KLaO2 [R-3m, No. 166], (10-10) biaxial strain, ε = +1.2% by PET-OMat-S+D3(BJ) (machine-learned potential) => volume 18.7 Å³/atom; vs experimental value: unstrained KLaO2 (R-3m): volume 18.49 Å³/atom (diffraction)
BaSnHf2O6 [Amm2, No. 38], +0.5% axial strain in the [100] direction by PBE => longest distance from Ba to its first shell of neighbours 3.078 Å, mean transverse strain -0.117 %